First-principles data

spinel Cr2CuSe4, uniaxial strain ε = +1.6% along [001] | CHGNet 0.3.0 (machine-learned potential) | volume: 20.2 Å3/atom; vs measured: unstrained Cr2CuSe4 (Fd-3m): volume 19.72 Å³/atom (293 K, diffraction)